PbGeTe6 in P4/mmm, +1.6% (110) biaxial strain by r²SCAN (remark: doubtful) -> strain-induced change in total energy 2.160 meV atom⁻¹
Pt5CuP in P4/mmm by SevenNet-l3i5 (machine-learned potential) -> volume 15.3 A^3/atom
Mn4FePtNi4 in P4/m by HSE (remark: doubtful: it relaxed to a cell whose proportions differ from the given one's by over 8%) -> net magnetization 2.58 Bohr magnetons per atom
cubic Mn3Ga in Fm-3m, +3% biaxial strain in the (111) plane, other dimensions held by PBEsol+DMFT -> calculated electronic band gap 0.00 eV; vs expt.: unstrained Mn3Ga (tetragonal DO22, I4/mmm): band gap 0 eV (a metal, no gap)
Co2PdPtNi5 in P1 by GGA-PBEsol (remark: doubtful: it relaxed to a cell whose proportions differ from the given one's by over 8%) -> average DOS within approximately ±0.4 eV of the Fermi level 1.290 states/eV per atom, electron spin polarization in an energy window around E_F -63.34 %, largest atomic spin magnetic moment 1.856 μ_B
RaAgSF in P4/nmm, ε_[001] = +1.5%, uniaxial by HSE -> strain averaged over the two transverse directions -0.482 %
MoCr4Al in F-43m, ε_[110] = +0.75%, uniaxial by HSE -> volume 12.5 A^3/atom
CoCu3C6N6 in P-31m by GGA-PBEsol (remark: doubtful: two programs disagree under PBEsol) -> volume 15.7 A^3/atom
cesium hexafluoroiridate(IV) (Cs2IrF6) in P-3m1 by r²SCAN -> elastic stiffness coefficient c44 11.68 GPa, largest atomic spin magnetic moment 0.608 μ_B, Poisson's ratio (Voigt–Reuss–Hill average) 0.308, polycrystalline longitudinal elastic wave velocity v_l 2.680 km/s, transverse sound velocity v_t of the polycrystalline aggregate 1.412 km/s, elastic Debye temperature θ_D 177.1 K
Mn5Rh in Amm2 by SevenNet-0 (machine-learned potential) -> compression modulus 326 GPa
Cu2SiSe3 in Cc by r²SCAN -> volume 20.7 A^3/atom
NaP3O8 in C2/m, ε_[001] = -3%, uniaxial by QSGW -> calculated lowest direct bandgap 9.761 eV
TaNbZr2Ti4As4 in Amm2 by MACE-MPA-0 (machine-learned potential) -> VRH shear modulus G 73.46 GPa, Hill Young's modulus E_H 192.6 GPa, Poisson's ratio (Voigt–Reuss–Hill average) 0.311, polycrystalline longitudinal elastic wave velocity v_l 5.846 km/s, transverse sound velocity v_t of the polycrystalline aggregate 3.063 km/s, elastic Debye temperature θ_D 398.7 K
SO3 in P21/c, +2% uniaxial strain along [001] by DD-RSH-CAM -> calculated electronic band gap 10.75 eV
NaTl2TaSe4 in I-42m by r²SCAN -> formation energy per atom -0.87 eV atom⁻¹
MoRu5Si4 in P4/mmm by HSE (remark: without LO-TO splitting) -> maximum zone-center phonon frequency (no LO-TO splitting) 480 cm-1
MoZrTi2O8 in P422 by LDA -> net magnetization 0.16 Bohr magnetons per atom
Ag4Sn in C2/m, +2.4% (100) biaxial strain by HSE -> average DOS within approximately ±0.2 eV of the Fermi level 0.215 states/eV per atom
WCrNi in Imma by GGA-PBEsol -> average DOS within approximately ±0.2 eV of the Fermi level 1.126 states/eV per atom
PdFe5B2 in Immm, no spin by HSE -> calculated electronic band gap 0.00 eV
Ni5Au2Sn in I4/mmm by GGA-PBEsol -> compression modulus 194 GPa
α-Sr2VO4 in I4/mmm by PBEsol+SOC -> net magnetization 0.12 Bohr magnetons per atom
YInIr2O7 in Imma by r2SCAN+rVV10 -> average DOS within approximately ±0.4 eV of the Fermi level 0.421 states/eV per atom
C3H6N8O in P21/c, pressure: 2 GPa by rVV10 -> volume 8.7 A^3/atom; vs expt.: C3H6N8O (P21/c) at ambient pressure: volume 9.62 Å³/atom (116 K, diffraction)
Pt2NbS6 in C2/m by rVV10 -> average nearest-neighbor distance at the 6-coordinate Nb site 2.513 angstrom
Mg2Sn2Se3Te in Amm2 by r2SCAN+rVV10 -> density 5.121 g/cm^3, average nearest-neighbor distance 2.721 angstrom, lattice constant a 8.380 angstrom, lattice parameter b 4.115 angstrom, c-axis lattice parameter 12.23 angstrom, average nearest-neighbor distance at the 5-coordinate Mg site 2.886 angstrom
Al6Se3S2 in R-3m by GGA-PBEsol (remark: doubtful: it relaxed to a cell whose proportions differ from the given one's by over 8%) -> volume 20.1 A^3/atom
Ge2Bi2S5 in P-3m1, +1.2% (0001) biaxial strain by r2SCAN+rVV10 -> volume 23.5 A^3/atom
Hf3CoO in Cmcm by HISS -> average DOS within approximately ±0.2 eV of the Fermi level 0.333 states/eV per atom
HfZrPdS6 in P1, -1% (010) biaxial strain by r2SCAN+D3(BJ) -> volume 20.5 A^3/atom
TiPdGe in Pnma, at 10 GPa by OFR2 -> average DOS within approximately ±0.4 eV of the Fermi level 0.398 states/eV per atom
Cu2CdSiSe2Te2 in Fmm2 by r²SCAN -> volume 25.2 A^3/atom